- CuWO4 (copper tungstate) (C2/c): r²SCAN+U B0 4 GPa; vs measured: CuWO4 (triclinic cuproscheelite, P-1): bulk modulus 139 GPa (high-pressure powder x-ray diffraction)
- CaPd3Ti4O12 (Im-3), (301) surface: r2SCAN surface energy σ 1.18 J m⁻²
- NiAl2O4 (nickel aluminate) (I-42d): r2SCAN computed band-gap energy 3.09 eV; vs measured: NiAl2O4 (spinel, Fd-3m): optical gap 3.34 eV (ceramic, 298 K, UV-Vis absorption)
- Zr2SnO5 (P-1): r²SCAN+rVV10 total magnetic moment per atom 0.00 μB/atom
- CuMgCoO3 (P21/c): r²SCAN+U volume per atom 9.6 A^3/atom
- Sr2LuYAl2Ti2O12 (P1): r2SCAN theoretical density 5.92 g cm⁻³, E_hull (compound itself excluded from the hull) 46 meV/atom, cohesive energy (E_coh) 6.63 eV atom⁻¹
- SbI2Cl (P21): r²SCAN+rVV10 elastic shear modulus 5 GPa, Young's modulus (Y) 13 GPa
- Ba5Fe8Co2As10 (I4/m): r2SCAN volume per atom 21.3 A^3/atom